{"formula": "tetragonal BaO2", "sg": "I4/mmm", "xc": "LDA", "remark": "without LO-TO splitting", "ω_max(Γ) [cm⁻¹]": 939, "measured": "highest zone-centre phonon 843 cm⁻¹ (powder, Raman)"}